Calculated properties

| formula | space group | case | experiment | functional | remark | result |
|---|---|---|---|---|---|---|
| ordered Cd₀.₈Hg₀.₂Se(100) surface | #119 | 8.6 Å slab | - | DFT (LDA) | doubtful: it includes the strain energy of another functional's geometry | γ_surf 0.4 J/m² |
| nickel monosilicide | #59 | - | NiSi (Pnma): volume 12.15 Å³/atom (diffraction) | PET-OMat-S (machine-learned potential) | - | cell volume per atom 12 A^3/atom |